Computed values

- CuAsCl4 (space group C2/m): LDA (remark: doubtful: the gap is so narrow that the bands may be inverted) mean electron mass 0.64 m_e
- monoclinic ordered Mo<sub>0.25</sub>W<sub>0.75</sub>S<sub>1.5</sub>Se<sub>0.5</sub> (space group Cm, monoclinic), -0.8% uniaxial strain along [001]: PET-OMAD-S+D3(BJ) (machine-learned potential) volume 17.0 Å³/atom
- rock-salt potassium fluoride, +2.4% biaxial strain in the (001) plane, other dimensions held: PBEsol+D3(BJ) lowest optical phonon at the zone centre (negative if imaginary) 165.5 cm⁻¹
- hexagonal lanthanum trichloride, -2.4% biaxial strain in the (0001) plane, other dimensions held: PET-MAD-S 1.6 (machine-learned potential) energy relative to the unstrained cell 6.782 meV/atom, mean in-plane stress, positive in tension -1.770 GPa
- WZ gallium monoarsenide, +1.2% uniaxial strain along [0001]: AM05 volume 23.4 Å³/atom; vs experimental value: unstrained GaAs (F-43m): volume = 22.59 Å³/atom (diffraction)
- cubic ZnMn (space group Pm-3m, cubic): PBEsol bulk modulus 134 GPa
- hexagonal MoTaN<sub>2</sub> (space group P-6, hexagonal): PW91 energy of formation -0.90 eV/atom
- tetragonal Zn<sub>2</sub>V<sub>6</sub>CSe (space group P4/mmm, tetragonal): PBEsol density of states within about 0.2 eV of the Fermi level 1.230 states/eV per atom, spin polarisation near the Fermi level 12.40 %, largest spin moment on one atom 0.541 μB
- orthorhombic ordered Cd<sub>0.2</sub>Hg<sub>0.4</sub>Zn<sub>0.4</sub>Te (space group Imm2, orthorhombic), +2.25% uniaxial strain along [100]: PBEsol energy relative to the unstrained cell 2.274 meV/atom, uniaxial stress, positive in tension 1.019 GPa
- VZrSe<sub>2</sub>Te<sub>2</sub>, sheet: r2SCAN (remark: doubtful) work function 5.25 eV
- monoclinic ordered In<sub>0.5</sub>Ga<sub>0.5</sub>ClBr (space group C2/m, monoclinic), +2% biaxial strain in the (100) plane: LDA volume 25.3 Å³/atom
- monoclinic PdMnOSe (space group Pm, monoclinic), on the lattice of CrPdOSe: LDA density of states within about 0.4 eV of the Fermi level 0.676 states/eV per atom, largest spin moment on one atom 2.558 μB
- Zn2InAlO5 (space group P63/mmc): PBEsol energy of formation -1.95 eV/atom
- trigonal titanium(IV) oxide (space group P3<sub>2</sub>21, trigonal), +0.8% biaxial strain in the (0001) plane: PBEsol (remark: doubtful: it includes the strain energy of another functional's geometry) energy relative to the unstrained cell 1.503 meV/atom
- monoclinic ordered Sn<sub>0.6</sub>Si<sub>0.4</sub> (space group Cm, monoclinic): SevenNet-0 (machine-learned potential) shear modulus (Hill average) 16.46 GPa, Young's modulus (Hill average) 44.59 GPa, Poisson's ratio (Hill average) 0.355, Vickers hardness (empirical estimate) 2.485 GPa, longitudinal speed of sound in a polycrystal 3.948 km/s, transverse speed of sound in a polycrystal 1.873 km/s
- cubic VZr<sub>3</sub>C<sub>4</sub> (space group Pm-3m, cubic), +2% biaxial strain in the (110) plane, other dimensions held: PBE density of states within about 0.2 eV of the Fermi level 0.372 states/eV per atom
- 6H-carborundum (space group P6<sub>3</sub>mc, hexagonal), +1% uniaxial strain along [11-20], other dimensions held: GLLB-SC (remark: doubtful: the k-points may have missed a band edge, or a crossing of bands) mean electron mass 0.50 m_e; vs experimental value: unstrained SiC (6H, P63mc): electron mass = 0.69 m_e
- orthorhombic Mn<sub>7</sub>Tb<sub>2</sub>Mg<sub>16</sub> (space group Amm2, orthorhombic): PBE lattice constant a 4.820 Å, lattice constant b 14.34 Å, lattice constant c 15.36 Å
- HfPtSSe3 (space group P3m1): LDA density of states within about 0.2 eV of the Fermi level 0.130 states/eV per atom
- tetragonal ScSb<sub>2</sub>S<sub>4</sub>I (space group P4/mmm, tetragonal): PBEsol density of states within about 0.2 eV of the Fermi level 0.216 states/eV per atom
- hexagonal ordered Ge<sub>0.75</sub>Si<sub>0.25</sub> (space group P-6m2, hexagonal), +2% uniaxial strain along [0001]: Tersoff (force field) energy relative to the unstrained cell 4.246 meV/atom, uniaxial stress, positive in tension 3.080 GPa
- rhombohedral WVCN (space group R3m, rhombohedral), +2% uniaxial strain along [0001]: SevenNet-0 (machine-learned potential) volume 9.8 Å³/atom
- cubic scandium(III) nitride, -2% biaxial strain in the (001) plane: PET-OMat-S (machine-learned potential) lowest optical phonon at the zone centre (negative if imaginary) 220.2 cm⁻¹
- monoclinic ordered PdNiGe<sub>0.5</sub>Si<sub>1.5</sub> (space group Pm, monoclinic), +3% biaxial strain in the (001) plane: rSCAN density of states within about 0.2 eV of the Fermi level 0.247 states/eV per atom
- rhombohedral CdGaInO<sub>4</sub> (space group R3m, rhombohedral): PBEsol (remark: without LO-TO splitting) top optical phonon 602 cm-1
- rhombohedral Fe<sub>2</sub>PI (space group R-3m, rhombohedral): PBE density of states within about 0.2 eV of the Fermi level 0.926 states/eV per atom, mean Fermi velocity 2.012 10⁵ m/s, spin polarisation near the Fermi level -47.83 %, largest spin moment on one atom 0.992 μB
- cubic AlAgK<sub>2</sub>Cl<sub>6</sub> (space group Fm-3m, cubic), +0.8% biaxial strain in the (001) plane: PBE energy relative to the unstrained cell 0.423 meV/atom, mean in-plane stress, positive in tension 0.316 GPa
- molybdenum(VI) sulfide, sheet, +1.5% uniaxial strain along a shortest lattice vector: HSE06 (remark: doubtful: the cells may differ in a second way, such as a distortion that only some of them made, so their differences needn't come from the stated change) ionization energy 7.08 eV
- Li2CdSb (space group Fm-3m): LDA (remark: doubtful) density of states within about 0.2 eV of the Fermi level 0.261 states/eV per atom, mean Fermi velocity 9.930 10⁵ m/s
- orthorhombic Co<sub>2</sub>IrSi<sub>6</sub> (space group Immm, orthorhombic): PET-OMat-S (machine-learned potential) shear modulus (Hill average) 54.62 GPa, Young's modulus (Hill average) 148.7 GPa, Poisson's ratio (Hill average) 0.361, longitudinal speed of sound in a polycrystal 6.279 km/s, transverse speed of sound in a polycrystal 2.924 km/s, elastic Debye temperature 408.5 K
- InSb3Te6 (space group R3m): PBE+D3(BJ) volume 31.1 Å³/atom
- HfZrCl8 (space group P2): vdW-DF-cx volume 25.9 Å³/atom